Calculated properties

Crystal  Space group  System  Theory  Remark  Result  measured
TaSiAs  P4/nmm  Al substituting for Si, 1 in 8  PET-OMAD-S (machine-learned potential)  -  substitution energy 0.56 eV  -
Li2AlInTe4  I-4  -  DFT-PBEsol  -  bulk modulus 28 GPa  -
wurtzite ZnO  P63mc  (10-10) surface, 11.2 Å film  PBE+D3  -  ionization energy 5.90 eV  ionisation energy = 7.82 eV ((10-10) face)
InTl2GaSe4  P2/m  -  DFT-PBEsol  -  lattice constant a 6.813 Å; lattice constant b 3.911 Å; lattice constant c 7.488 Å; density 7.566 g/cm³; mean distance to the nearest neighbour 2.794 Å; β of the conventional cell 90.01 °  -
alpha-MgH2  -  -  DFT-PBE  -  lattice constant a 4.508 Å; lattice constant c 3.008 Å; density 1.430 g/cm³; mean distance to the nearest neighbour 1.940 Å; shortest distance between two atoms 1.940 Å  a = 4.503, c = 3.012 Å (α, rutile type), density = 1.45 g/cm³ (tetragonal, 298 K)
TiNbO4  F222  -  PBEsol+U  doubtful  density of states within about 0.4 eV of the Fermi level 0.238 states/eV per atom; spin polarisation near the Fermi level 61.36 %  -
TaNbRu2  P4/mmm  (110) surface, 8.6 Å film  PET-MAD-S 1.6 (machine-learned potential)  -  surface energy 2.63 J/m²  -
HfZrTi2O8  I-4  neutral Cu interstitial, 24-atom cell  DFT-PBEsol  -  largest shift of a host atom 0.295 Å  -
Zn2NCl  P3m1  neutral Cl vacancy defect, under +2% of biaxial strain in the (0001) plane (on the ordered crystal's own axes), 36-atom cell  PBE+D3(BJ)  doubtful: the moment doesn't fit the electron count, so bands are partly filled on this k-mesh  net spin moment of the cell 0.555 μB; largest spin moment on one atom 0.044 μB  -
La  -  (10-10)-cut slab, about 10 Å thick  DFT-PBEsol  -  lattice constant a 3.668 Å; lattice constant b 5.966 Å; mean distance to the nearest neighbour 3.557 Å; height between the outermost atoms 7.222 Å  -
CdMgBr2I2  Pmm2  substitutional S on the I site (next to 2 Cd), 1 in 8  DFT (LDA)  -  substitution energy 1.92 eV  -
Sc2SeTe2  R-3m  sheet, 2 layers  DFT (LDA)  -  density of states within about 0.2 eV of the Fermi level 0.120 states/eV per atom  -